First-principles data

1. B11 AuTi, uniaxially strained by +2.4% along [001], zero transverse strain: HISS (remark: without LO-TO splitting) highest Γ-point phonon frequency 316 1/cm
2. AgGaSeTe (Cc), at 1.5 GPa: HSE06 (remark: without LO-TO splitting) highest Γ-point phonon frequency 243 1/cm
3. SnSiC (P-3m1), -1.5% uniaxial strain along [1-100]: HSE06 (remark: without LO-TO splitting) highest Γ-point phonon frequency 890 1/cm
4. In4PBi3 (P-43m): PBEsol (remark: without LO-TO splitting) highest Γ-point phonon frequency 261 1/cm
5. GaAgMg2S4 (I-42m): PET-MAD-S 1.6 (machine-learned potential) (remark: without LO-TO splitting) highest Γ-point phonon frequency 351 1/cm
6. HfIr3 (Pm-3m), at 2 GPa: PET-OMAD-S (machine-learned potential) (remark: without LO-TO splitting) highest Γ-point phonon frequency 180 1/cm
7. Cd2GeSe4 (I-42m), under biaxial strain of +1.6% in the (001) plane: PBEsol (remark: without LO-TO splitting) highest Γ-point phonon frequency 278 1/cm
8. LiNaS (F-43m): PET-MAD-S 1.6+D3(BJ) (machine-learned potential) (remark: without LO-TO splitting) highest Γ-point phonon frequency 270 1/cm
9. Mo2ZrTiSi2 (I4mm), fixed TiZrTa2Si2 cell: MACE-MPA-0 (machine-learned potential) (remark: without LO-TO splitting) highest Γ-point phonon frequency 306 1/cm
10. HfSeTe (C2/m): rev-vdW-DF2 (remark: without LO-TO splitting) highest Γ-point phonon frequency 201 1/cm
11. BiHgBaNa (F-43m): PET-MAD-S 1.6 (machine-learned potential) (remark: without LO-TO splitting) highest Γ-point phonon frequency 114 1/cm
12. Al4Pt3Co (R3): EAM (force field) (remark: without LO-TO splitting) highest Γ-point phonon frequency 324 1/cm
13. AuGeP (R3m): PBEsol (remark: without LO-TO splitting) highest Γ-point phonon frequency 239 1/cm
14. CGe2Si5 (P3m1), +2.25% shear deformation between [11-20] and [1-100]: GFN1-xTB (tight binding) (remark: without LO-TO splitting) highest Γ-point phonon frequency 507 1/cm
15. CaHOI (P63mc), at 1.5 GPa: PBEsol (remark: without LO-TO splitting) highest Γ-point phonon frequency 3521 1/cm
16. BiLi4K2Sb (Pmm2), ε_[001] = -0.75%, uniaxial: HSE06 (remark: without LO-TO splitting) highest Γ-point phonon frequency 393 1/cm
17. Al5P2AsSb2 (R3m): PET-OMAD-S (machine-learned potential) (remark: without LO-TO splitting) highest Γ-point phonon frequency 427 1/cm
18. LiO (dilithium peroxide) (C2/m), at 6 gigapascals: PBEsol (remark: without LO-TO splitting) highest Γ-point phonon frequency 910 1/cm [observed: LiO (P63/mmc) at ambient pressure: highest zone-centre phonon 790 cm⁻¹ (powder, Raman)]
19. La2AgAl7 (P4mm): PET-OMAD-S (machine-learned potential) (remark: without LO-TO splitting) highest Γ-point phonon frequency 393 1/cm
20. BiVBaO6 (P312): PET-OMAD-S (machine-learned potential) (remark: without LO-TO splitting) highest Γ-point phonon frequency 649 1/cm
21. B4P3N (Imm2), +3% (010) biaxial strain, out-of-plane dimension fixed: r²SCAN+rVV10 (remark: without LO-TO splitting) highest Γ-point phonon frequency 1030 1/cm
22. Sc2BiS4 (C2/m): r2SCAN (remark: without LO-TO splitting) highest Γ-point phonon frequency 327 1/cm
23. dreyerite (bismuth orthovanadate): r2SCAN (remark: without LO-TO splitting) highest Γ-point phonon frequency 877 1/cm [observed: highest zone-centre phonon 858 cm⁻¹ (Raman)]
24. MgGa2O4 (magnesium gallium oxide) (R3m): r2SCAN (remark: without LO-TO splitting) highest Γ-point phonon frequency 721 1/cm [observed: MgGa2O4 (alloy, Fd-3m): highest zone-centre phonon 744 cm⁻¹ (Raman)]
25. Sn2LiI5 (C2), ε_[100] = -1%, uniaxial: r2SCAN (remark: without LO-TO splitting) highest Γ-point phonon frequency 217 1/cm
26. ordered GeS1.5Se0.5 (Pm), under biaxial strain of +2% in the (100) plane: r²SCAN+rVV10 (remark: without LO-TO splitting) highest Γ-point phonon frequency 365 1/cm
27. Al2InNP2 (I-4m2), +0.75% shear deformation between [100] and [001]: PBEsol (remark: without LO-TO splitting) highest Γ-point phonon frequency 484 1/cm
28. K2Li4BiAs (Pmm2): HSE06 (remark: without LO-TO splitting) highest Γ-point phonon frequency 430 1/cm
29. ZnHgSeS (Cc), ε_[010] = -2.4%, uniaxial: PBEsol (remark: without LO-TO splitting) highest Γ-point phonon frequency 311 1/cm
30. GaGeP (P3m1), +4.5% shear strain between [0001] and [11-20]: HSE06 (remark: without LO-TO splitting) highest Γ-point phonon frequency 384 1/cm
31. Zn4Te3O (P-43m): HSE06 (remark: without LO-TO splitting) highest Γ-point phonon frequency 335 1/cm
32. hexagonal digallium trisulfide: PBEsol (remark: without LO-TO splitting) highest Γ-point phonon frequency 394 1/cm [observed: Ga2S3 (Cc): highest zone-centre phonon 411 cm⁻¹ (powder, infrared spectroscopy)]